Li₂BaO₂ (P3̄m1) by r²SCAN+rVV10 => net magnetic moment μ 0.00 μ_B/atom
mawbyite (PbFe₂(AsO₄)₂(OH)₂) by r2SCAN meta-GGA => E_form -1.41 eV per atom
PCl₃ (P6₃) by r²SCAN+D4 => theoretical min. direct gap 4.41 eV
CsFeTaTe4 (I-4) by r2SCAN meta-GGA => mass density 5.41 g/cm^3, energy relative to the most stable decomposition products 43 meV per atom, atomization energy per atom 3.75 eV per atom
KTlHfO₃ (P2₁/m) by HSE06 hybrid DFT => E_form -2.28 eV per atom
ordered Cs₀.₅Na₀.₅ClO₄ (R3m) by HSE06 hybrid DFT => net magnetic moment μ 0.00 μ_B/atom
BiSnBr₂ (P2₁/m) by HSE06 hybrid DFT => theoretical min. direct gap 0.67 eV
LiInSnF₆ (R3) by r2SCAN meta-GGA => mass density 4.36 g/cm^3, energy relative to the most stable decomposition products 76 meV per atom, atomization energy per atom 4.08 eV per atom
CeRu2Ag (P4/mmm) by DFT (PBE) => E_form -0.07 eV per atom
NaMgVO₄ (R3̄) by r²SCAN+rVV10 => mass density 2.83 g/cm^3, energy relative to the most stable decomposition products 18 meV per atom, atomization energy per atom 5.43 eV per atom
Th₃Pt₃As₄ (I4̄3d) by HSE06 hybrid DFT => theoretical min. direct gap 1.57 eV
TlGa₃ (Pmmn) by r2SCAN meta-GGA => mass density 7.70 g/cm^3, energy relative to the most stable decomposition products 66 meV per atom, atomization energy per atom 2.58 eV per atom, density of states at the Fermi energy 0.35 per eV per atom
Ba3AgGaGeO8 (Cm) by r²SCAN+U => E_form -2.22 eV per atom
PaNbN2 (Pnma) by r2SCAN meta-GGA => E_form -1.62 eV per atom
Cs₃Ti₂Cl₉ (P6₃/mmc) by r²SCAN+rVV10 => mass density 3.38 g/cm^3, energy relative to the most stable decomposition products -41 meV per atom, atomization energy per atom 3.96 eV per atom
Nd₂O₂S(011̄1) surface (P3̄m1) by r2SCAN meta-GGA => surface energy σ 0.75 J m-2
ScMn₃FePt₅ (I4₁md) by r2SCAN meta-GGA (remark: the magnetic order is undecided) => net magnetic moment μ 0.00 μ_B/atom
Li₃NiF₆ (C2/m) by r²SCAN+U => highest magnetic moment on any atom 0.89 μB, magnetization 0.00 T, E(lowest non-FM order) − E(FM) -55 meV per magnetic atom
Mn₃Os (Cmcm) by r2SCAN meta-GGA => net magnetic moment μ 0.90 μ_B/atom
ZnMn₃Te₄ (I4̄2m) by r²SCAN+rVV10 => volume per atom 30.2 A^3/atom
ThZr2F12 (C2/m) by PBE0 => theoretical min. direct gap 8.94 eV, theoretical fundamental gap including spin–orbit effects 8.91 eV, mass density 5.18 g/cm^3, energy relative to the most stable decomposition products -2 meV per atom
Na₂AgFeF₆ (Fm3̄m) by r²SCAN+U => volume per atom 15.3 A^3/atom
IrSiP₃H₄ (Cm) by r2SCAN meta-GGA => net magnetic moment μ 0.00 μ_B/atom
ordered AuIn₀.₅Ga₀.₅ (P6₃/mmc) by r2SCAN meta-GGA => theoretical energy gap 0.00 eV
FeRhO₄ (Cmmm) by r2SCAN meta-GGA => volume per atom 9.6 A^3/atom
YCd₂ (P4/mmm) by r2SCAN meta-GGA => volume per atom 24.4 A^3/atom [observed: YCd2 (P-3m1): volume = 24.09 Å³/atom (diffraction)]
Cr₃O₄ (P1̄) by HSE06 hybrid DFT => E_form -2.23 eV per atom [observed: Cr3O4 (phase not stated): formation enthalpy = -1417.5 kJ/mol (298 K)]
Bi₄CuCoO₈ (P1̄) by r²SCAN+U => theoretical min. direct gap 1.30 eV
scheelite-type BaMoO4 (I41/a) by r²SCAN+U => volume per atom 16.8 A^3/atom [observed: volume = 16.67 Å³/atom (298 K, diffraction)]
zinc blende BP by r2SCAN meta-GGA => mass density 2.97 g/cm^3, energy relative to the most stable decomposition products -294 meV per atom, atomization energy per atom 5.27 eV per atom [observed: density = 2.9 g/cm³ (cubic, 298 K), cohesive energy = 5.14 eV per atom (with the zero-point energy taken out)]
rock salt LuN by HSE06 hybrid DFT => net magnetic moment μ 0.00 μ_B/atom
Ra₂TiTaO₆ (Fm3̄m) by HSE06 hybrid DFT => highest magnetic moment on any atom 0.69 μB, magnetization 0.00 T, E(lowest non-FM order) − E(FM) -60 meV per magnetic atom